formula; space group; case; method; cell volume per atom [Å^3/atom]; experiment
SnMgK2S4; I-42m; -; DFT-PBEsol; 24.3; -
AgPd3Ti2; P4mm; -; MACE-MPA-0 (machine-learned potential); 16.1; -
Al2STe2; Imm2; -; WC; 28.8; -
In2BiSbTe6; Cm; -; BEEF-vdW; 35.1; -
Ga3In2As4Sb; R3m; (0001)-plane biaxial strain: +1%; DFT-PBEsol; 26.4; -
LiRbS; P-6m2; -; DFT-PBEsol; 24.5; LiRbS (P4/nmm): volume = 23.67 Å³/atom (diffraction)
Cd4MgSe4S; P1; -; PET-OMAD-S+D3(BJ) (machine-learned potential); 26.1; -
Hf3SiO8; I-42m; -; DFT-r2SCAN; 10.6; -
WNbTa2C2; P3m1; -; MACE-MPA-0 (machine-learned potential); 13.6; -
α-PbO; P4/nmm; -1.5% biaxial strain in the (110) plane; optB88-vdW; 20.1; unstrained PbO (P4/nmm): volume = 19.67 Å³/atom (182 K, diffraction)
Li6NO5I; F-43m; -; DFT (LDA); 10.4; -
Zn2Pt4HfMg; P4/mmm; -; r²SCAN+SOC; 15.5; -
CrTa3; P4/mmm; (100)-plane biaxial strain: -2%; MS1; 15.8; -
AlAgMg4; I422; -; BEEF-vdW; 21.2; -
AgIrTi4; P4/mmm; -; r²SCAN+SOC; 16.3; -
Hg2MgSTe2; P3m1; -; DFT-r2SCAN; 31.2; -
HgCd2MgTe4; Pm; at 2 GPa; DFT-PBEsol; 32.5; -
HfSe2I2; C2/m; -; rVV10; 32.6; -
Ga2B3P5; Imm2; -; DFT-PBEsol; 14.5; -
CaSr2BaO4; Cmmm; (001)-plane biaxial strain: -1.6%; DFT-r2SCAN; 16.9; -
Al3Au2; P-3m1; -; DFT-HSE06; 17.6; -
La6AsP2Sb3; C2/m; -; DFT-HSE06; 31.4; -
LuCsS2; R-3m; -; DFT-r2SCAN; 27.9; -
SnSi6C; P3m1; -; DFT-r2SCAN; 19.2; -
LiAlS2 (lithium aluminum disulfide); I-42d; -; DFT-r2SCAN; 19.8; -
Ag5Cu; Pmmm; -; PET-MAD-S 1.6 (machine-learned potential); 16.5; -
CdMgTi4; Cmmm; -; MS-B86bl; 18.5; -
Cu2AgAsSe4; I-42m; -; HISS; 22.8; -
KZnHgAlS4; C2; -; DFT-PBEsol; 23.2; -
CuAu-ordered CGSe; -; -; rVV10; 23.2; CuGaSe2 (I-42d): volume = 21.76 Å³/atom (293 K, diffraction)
PdTa3; Pm-3n; -; DFT-HSE06; 17.2; -
GaFe2B2; Cmmm; -; DFT-PBEsol; 9.0; -